DFT results

We ran DFT-PBE on wurtzite CdSe (space group P63mc) (remark: without LO-TO splitting) and found that its ω<sub>max</sub>(Γ) is 175 1/cm.
When ordered CdSe<sub>0.5</sub>Te<sub>0.5</sub> (space group #160) (-3% (0001) biaxial strain) is calculated with DFT-PBEsol (remark: without LO-TO splitting), the ω<sub>max</sub>(Γ) is 182 1/cm.
When ordered Cd<sub>0.5</sub>Zn<sub>0.5</sub>Te (space group #156) is calculated with DFT-PBEsol (remark: without LO-TO splitting), the ω<sub>max</sub>(Γ) is 174 1/cm.
We ran DFT-PBEsol on ZrN (space group #225) (lattice fixed to that of TiN) (remark: without LO-TO splitting) and found that its ω<sub>max</sub>(Γ) is 744 1/cm.
When SnO2 (P42/mnm) is measured, the highest zone-centre phonon is 782 cm⁻¹ (rutile, single crystal, B2g). We ran SevenNet-l3i5 (machine-learned potential) on rutile SnO2 (space group P42/mnm) (remark: without LO-TO splitting) and found that its ω<sub>max</sub>(Γ) is 724 1/cm.
In the lab, WS2 (P63/mmc) shows a highest zone-centre phonon of 438 cm⁻¹ (at 300 K, by infrared reflectance, on a pressed pellet). When 3R-WS<sub>2</sub> (space group #160) (+2% biaxial strain parallel to (10-10), zero out-of-plane strain) is calculated with GFN1-xTB (tight binding) (remark: without LO-TO splitting), the ω<sub>max</sub>(Γ) is 438 1/cm.
We ran PET-OMat-S (machine-learned potential) on LaSi<sub>2</sub> (space group #191) (remark: without LO-TO splitting) and found that its ω<sub>max</sub>(Γ) is 380 1/cm.
When cubic perovskite CsPbF<sub>3</sub> (+1.5% (001) biaxial strain) is calculated with PBE+D3 (remark: doubtful; without LO-TO splitting), the ω<sub>max</sub>(Γ) is 185 1/cm.
When ScInO<sub>3</sub> (space group #155) is calculated with DFT-PBE (remark: without LO-TO splitting), the ω<sub>max</sub>(Γ) is 591 1/cm.
Measurements on ScN (Fm-3m) find a highest zone-centre phonon of 340.7 cm⁻¹ (film, spectroscopic ellipsometry). When rock-salt ScN (space group Fm-3m) is calculated with PET-MAD-S 1.6 (machine-learned potential) (remark: without LO-TO splitting), the ω<sub>max</sub>(Γ) is 364 1/cm.
In the lab, unstrained BaTiO3 (P4mm) shows a highest zone-centre phonon of 519 cm⁻¹ (polycrystal, Raman). When tetragonal BaTiO3 (space group P4mm) (-1.2% uniaxial strain along [001]) is calculated with rigid-ion Morse (force field) (remark: doubtful; without LO-TO splitting), the ω<sub>max</sub>(Γ) is 652 1/cm.
When gamma-MoC (at p = 12 GPa) is calculated with DFT-PBE (remark: without LO-TO splitting), the ω<sub>max</sub>(Γ) is 623 1/cm.
We ran DFT-PBE on a freestanding sheet of AsSbSeTe<sub>2</sub> (remark: without LO-TO splitting) and found that its ω<sub>max</sub>(Γ) is 197 1/cm.
We ran PET-OMAD-S+D3(BJ) (machine-learned potential) on In2NI (space group R3m) (remark: without LO-TO splitting) and found that its ω<sub>max</sub>(Γ) is 516 1/cm.
We ran rev-vdW-DF2 on omega-Nb (space group P6/mmm) (remark: without LO-TO splitting) and found that its ω<sub>max</sub>(Γ) is 191 1/cm.
We ran PBE+D3(BJ) on InSn (space group #194) (-0.5% (11-20) biaxial strain) (remark: without LO-TO splitting) and found that its ω<sub>max</sub>(Γ) is 124 1/cm.
We ran DFT (LDA) on Sc<sub>2</sub>InN<sub>3</sub> (space group #164) (+3% (0001) biaxial strain) (remark: without LO-TO splitting) and found that its ω<sub>max</sub>(Γ) is 594 1/cm.
When LaYAl<sub>2</sub>O<sub>6</sub> (space group #155) (+2.4% biaxial strain parallel to (0001), zero out-of-plane strain) is calculated with DFT-PBEsol (remark: without LO-TO splitting), the ω<sub>max</sub>(Γ) is 697 1/cm.
When Li<sub>2</sub>HfF<sub>6</sub> (space group #162) is calculated with DFT-PBEsol (remark: without LO-TO splitting), the ω<sub>max</sub>(Γ) is 591 1/cm.
We ran WC on LiInSe<sub>2</sub> (space group #115) (remark: without LO-TO splitting) and found that its ω<sub>max</sub>(Γ) is 356 1/cm.
When Ga4S2SeTe (space group No. 156) is calculated with DFT (LDA) (remark: without LO-TO splitting), the ω<sub>max</sub>(Γ) is 327 1/cm.
We ran DFT-PBEsol on SrBiO<sub>2</sub>I (space group #63) (-1.5% uniaxial deformation along [100]) (remark: without LO-TO splitting) and found that its ω<sub>max</sub>(Γ) is 524 1/cm.
We ran DFT-PBE on Ta<sub>2</sub>O<sub>5</sub> (space group #65) (at p = 7.5 GPa) (remark: without LO-TO splitting) and found that its ω<sub>max</sub>(Γ) is 893 1/cm.
We ran DFT-PBEsol on CaBr<sub>2</sub> (space group #58) (lattice fixed to that of CaCl<sub>2</sub>) (remark: without LO-TO splitting) and found that its ω<sub>max</sub>(Γ) is 250 1/cm.
We ran MACE-MPA-0 (machine-learned potential) on CHf2O6 (space group C222) (remark: without LO-TO splitting) and found that its ω<sub>max</sub>(Γ) is 995 1/cm.
We ran MACE-MPA-0 (machine-learned potential) on ordered Sn<sub>0.5</sub>Si<sub>0.5</sub>O<sub>2</sub> (space group #5) (remark: without LO-TO splitting) and found that its ω<sub>max</sub>(Γ) is 1107 1/cm.
We ran PET-MAD-S 1.6+D3(BJ) (machine-learned potential) on Sb2STe2 (space group R3m) (+1% biaxial strain in the (0001) plane, other dimensions held) (remark: without LO-TO splitting) and found that its ω<sub>max</sub>(Γ) is 231 1/cm.
When In<sub>3</sub>GaN<sub>3</sub>As (space group #38) is calculated with PET-OMAD-S (machine-learned potential) (remark: without LO-TO splitting), the ω<sub>max</sub>(Γ) is 525 1/cm.
As measured, In2O3 (R-3c) has a highest zone-centre phonon of 590 cm⁻¹ (the highest Raman-active mode, of Eg symmetry, at room temperature, by Raman scattering, on a powder). We ran DFT (LDA) on corundum-type In<sub>2</sub>O<sub>3</sub> (space group #167) (remark: without LO-TO splitting) and found that its ω<sub>max</sub>(Γ) is 605 1/cm.
We ran DFT (LDA) on ScPbPBr<sub>2</sub> (space group #187) (at p = 1.5 GPa) (remark: without LO-TO splitting) and found that its ω<sub>max</sub>(Γ) is 426 1/cm.
We ran DFT-PBE on hcp Ir (space group #194) (-1% (0001) biaxial strain) (remark: without LO-TO splitting) and found that its ω<sub>max</sub>(Γ) is 191 1/cm.
When ordered Ta<sub>0.5</sub>Nb<sub>0.5</sub>P (space group #187) is calculated with PET-OMAD-S (machine-learned potential) (remark: without LO-TO splitting), the ω<sub>max</sub>(Γ) is 376 1/cm.